Simulation summary

* HfTiGe2 (space group Pmmn): DFT (PBEsol) density of states within about 0.4 eV of the Fermi energy 0.479 states/eV per atom
* bcc molybdenum: DFT (PBEsol) average volume per atom 15 Å3/atom; vs experimental value: volume = 15.58 Å³/atom (diffraction)
* NbBiCs4Br12 (space group #166): HSE06@PBE calculated minimum direct band gap 1.667 eV
* Ti2Ag (space group I4/mmm): EAM (force field) average volume per atom 18 Å3/atom
* orthorhombic AlTaO<sub>4</sub> (aluminium tantalate) (space group Cmc2<sub>1</sub>, orthorhombic): SevenNet-l3i5 (machine-learned potential) average volume per atom 12 Å3/atom; vs experimental value: AlTaO4 (C2/m): volume = 11.73 Å³/atom (diffraction)
* GaAlBAs3 (space group P3m1): DFT (PBE) bulk modulus 75 GPa
* trigonal ordered In<sub>0.5</sub>Sc<sub>0.5</sub>N (space group P3m1, trigonal), on the lattice of InGaN2: PW91 calculated minimum direct band gap 1.830 eV
* In<sub>6</sub>TeS<sub>5</sub>, 2D form, +1.5% uniaxial strain along a shortest lattice vector, other dimensions held: DFT (PBE) (remark: doubtful) valence band maximum below the vacuum level 6.2 eV
* rock-salt strontium sulphide (space group Fm-3m, cubic), at 3 GPa: r2SCAN meta-GGA average volume per atom 26 Å3/atom; vs experimental value: SrS (Fm-3m) at ambient pressure: volume = 27.14 Å³/atom (diffraction)
* cubic Cu<sub>3</sub>Sb<sub>2</sub>P<sub>4</sub> (space group P-43m, cubic): MACE-MPA-0 (machine-learned potential) bulk modulus 64 GPa
* orthorhombic BaCs<sub>2</sub>Si<sub>4</sub> (space group Ima2, orthorhombic): r2SCAN+D4 formation energy from the elements -0.2 eV/atom
* rhombohedral GeSb<sub>2</sub>S<sub>4</sub> (space group R-3m, rhombohedral), +1% biaxial strain in the (0001) plane: DFT-LDA (remark: doubtful: it relaxed to a cell whose proportions differ from the given one's by over 8%) density of states within about 0.2 eV of the Fermi energy 0.413 states/eV per atom, ΔE vs. the undeformed cell 1.627 meV atom⁻¹, mean in-plane stress σ<sub>∥</sub> (positive = tensile) 1.146 GPa